Benchmark for MnSb2Se4 (C2/m)

### Band gap
| source | value | notes |
|---|---|---|
| HSE | 1.30 eV | calculated |
| r²SCAN | 0.96 eV | calculated |
| r2SCAN+rVV10 | 0.82 eV | calculated |
| lab | 0.31 eV | powder, infrared diffuse reflectance |